Calculated properties

- orthorhombic Ni2PI in No. 31: DFT (PBE) ρ 6.126 g/cm3, mean nearest-neighbour (NN) spacing 2.309 angstrom, cell length a 3.485 angstrom, lattice parameter b 6.846 angstrom, unit-cell edge length c 6.255 angstrom, average Ni-site bond length (4 nearest neighbors) 2.328 angstrom
- monoclinic CoFe2Mn2 in No. 8, +3.6% isotropic strain within the (001) plane: MEAM (force field) average volume per atom 12.0 Å³/atom
- paraelectric LN, at p = 4 GPa: DFT (PBEsol) average volume per atom 10.3 Å³/atom; vs measured: LiNbO3 (R-3c) at ambient pressure: volume = 10.29 Å³/atom (diffraction)
- CdI2-type ferrous iodide: SevenNet-0 (machine-learned potential) (remark: doubtful: it includes the strain energy of another functional's geometry) E_f -0.16 eV per atom; vs measured: formation enthalpy = -24.2 kcal/mol (298 K)
- cubic PbHfSr2O6 in No. 225: DFT (PBEsol) me* 0.32 m_0
- tetragonal In2NSb in No. 115: HSE03+SOC calculated E_gap 0.00 eV
- Ca3Ag3AsP2 in P3: DFT-LDA (remark: doubtful: it includes the strain energy of another functional's geometry) E_f -0.84 eV per atom
- HfZrTi4N6 in C2: DFT (PBEsol) density of states within about 0.4 eV of the Fermi energy 0.407 states/eV per atom
- triclinic Ag5Sb2Ni3O10 in No. 2: PBE+U E_f -1.03 eV per atom
- CdHgTe2 in P3m1, +1% biaxial strain in the (0001) plane: DFT (PBEsol) lowest ω_opt(Γ) (< 0 if imaginary) 22.79 cm^-1
- tetragonal Cd2PbF6 in No. 139, +3% isotropic strain within the (001) plane: DFT (PBEsol) average volume per atom 15.1 Å³/atom
- tetragonal ordered AlAs0.5Sb0.5 in No. 115, -1% isotropic strain within the (001) plane: DFT (PBE) average volume per atom 26.5 Å³/atom
- tetragonal CuCdCeO4 in No. 107: LAK density of states within about 0.2 eV of the Fermi energy 0.107 states/eV per atom
- rhombohedral InTlSSe in No. 160: AM05 lowest ω_opt(Γ) (< 0 if imaginary) 40.47 cm^-1
- monoclinic Ba4P2FCl in No. 12, -0.5% isotropic strain within the (010) plane: PBE+D4 E(ε) − E(0) 0.257 meV atom⁻¹, half-trace of the in-plane stress tensor (compression negative) -0.275 GPa
- orthorhombic niobium(V) oxide in No. 59, -1% isotropic strain within the (010) plane: DFT (PBEsol) average volume per atom 13.7 Å³/atom; vs measured: unstrained Nb2O5 (C2/c): volume = 11.91 Å³/atom (diffraction)
- trigonal CuScS2 in No. 156, -0.8% [0001] uniaxial strain: DFT (PBEsol) lowest ω_opt(Γ) (< 0 if imaginary) 109.5 cm^-1, average electronic part of the relative permittivity 11.01, zero-frequency electronic refractive index (directional average) 3.317
- trigonal ReMo2TiS8 in No. 156, (0001) biaxial strain, ε∥ = +3%, ε⊥ = 0: WC (remark: doubtful) density of states within about 0.4 eV of the Fermi energy 0.289 states/eV per atom
- hexagonal magnesium sulphide in No. 186: PET-OMat-S (machine-learned potential) average volume per atom 23.1 Å³/atom; vs measured: MgS (Fm-3m): volume = 17.61 Å³/atom (diffraction)
- cubic gadolinium hexaboride in No. 221, at p = 2.5 GPa: DFT (PBEsol) maximum site-projected spin moment 6.614 Bohr magnetons; vs measured: GdB6 (Pm-3m) at ambient pressure: ordered moment = 6.9 μB (for Gd, by neutron diffraction)
- MoN in P63/mmc: DFT (PBE) (remark: doubtful: it includes the strain energy of another functional's geometry) E_f -0.41 eV per atom; vs measured: MoN (phase not stated): formation enthalpy = -17 kcal/mol
- tetragonal NiAu2Fe in No. 123: DFT (PBE) net spin moment 0.81 Bohr magnetons per atom
- tetragonal CSi9 in No. 119: revTPSS (remark: doubtful: it includes the strain energy of another functional's geometry) E_f 0.15 eV per atom
- Ga2O3 in Pbcn: DFT (PBEsol) cell length a 7.366 angstrom, lattice parameter b 5.018 angstrom, unit-cell edge length c 5.124 angstrom, ρ 6.573 g/cm3, mean nearest-neighbour (NN) spacing 1.943 angstrom, minimum first-shell distance around Ga 1.937 angstrom; vs measured: Ga2O3 (α, R-3c): density = 6.4 g/cm³
- orthorhombic TaTiSi4 in No. 38: PET-OMat-S (machine-learned potential) E_f -0.44 eV per atom
- SnSSe, 2D slab, under an in-plane biaxial strain of +1%: HSE06 hybrid DFT (remark: doubtful) VBM depth below vacuum 6.95 eV
- MnTe in Cmcm: DFT-LDA net spin moment 0.00 Bohr magnetons per atom
- orthorhombic Y211 in No. 71: DFT (PBEsol) (remark: doubtful) density of states within about 0.2 eV of the Fermi energy 0.134 states/eV per atom
- monoclinic magnesium metasilicate in No. 12: MACE-MPA-0+D3(BJ) (machine-learned potential) E_f -2.84 eV per atom; vs measured: MgSiO3 (enstatite, Pbca): formation enthalpy = -1545.1 kJ/mol (298 K)
- Ga2PSb in R3m: r2SCAN meta-GGA (remark: doubtful: it includes the strain energy of another functional's geometry) E_f -0.28 eV per atom
- perovskite KTO: DFT (PBEsol) E_f -2.74 eV per atom; vs measured: formation enthalpy = -1408 kJ/mol (perovskite, powder, calorimetry)
- CaCl2 in Fm-3m, +3% biaxial strain in the (001) plane, other dimensions held: AM05 lowest ω_opt(Γ) (< 0 if imaginary) 115.7 cm^-1, average electronic part of the relative permittivity 3.070, zero-frequency electronic refractive index (directional average) 1.752, Δn (ne − no) -0.004; vs measured: unstrained CaCl2 (hydrophilite, Pnnm): refractive index = 1.605 (at 589 nm)